Simulation summary

| Compound | Space group | Case | Theory | Remark | Result | experiment |
|---|---|---|---|---|---|---|
| CrIY | P3̄m1 | - | r2SCAN+rVV10 | - | energy relative to competing phases 88 meV atom⁻¹; D(EF) 0.24 per eV per atom | - |
| Br₂HLu | Immm | - | r2SCAN+rVV10 | - | ρ 5.35 g/cm3; energy relative to competing phases 171 meV atom⁻¹; cohesive energy Ec 3.97 eV/atom | - |
| Al₃Cl₃S₂Se | Pmn2₁ | - | r2SCAN+rVV10 | - | net magnetization 0.0 μ_B/atom | - |
| Al₂Be₂O₅ | Cmc2₁ | - | DFT-r2SCAN | - | formation enthalpy -3.0 eV/atom | - |
| Cu₄Pt₅Sb | P1̄ | - | DFT-r2SCAN | - | charge-current spin polarization Pj (majority spin positive) 0.0 % | - |
| Ba₃ClInO₄ | P4̄3m | - | DFT-HSE06 | - | calculated min. direct gap 4.07 eV | - |
| mixed-valence perovskite AuCsI₃ | - | - | DFT-PBE | - | atomic volume 45 Å³/atom | volume 41.49 Å³/atom (297 K, diffraction) |
| NaLaMgSb2 | P21/m | - | DFT-HSE06 | - | calculated VBM–CBM gap 1.2 eV | - |
| Ac₂HfO₆Sr | P2₁/c | - | DFT-r2SCAN | - | ρ 8.43 g/cm3; energy relative to competing phases 29 meV atom⁻¹; cohesive energy Ec 6.82 eV/atom | - |
| CoF₆Ni | P2₁/c | - | r2SCAN+U fit to orders | - | θCW (fit to energies of magnetic configurations) -319 K | - |
| FeH₈Sr | P4₂/nmc | NM calculation | DFT-PBE | - | ρ 3.04 g/cm3; cohesive energy Ec 2.67 eV/atom | - |
| Al₄Cu₃O₁₂Zr | Im3̄ | - | DFT-r2SCAN | the magnetic order is undecided | net magnetization 0.1 μ_B/atom | - |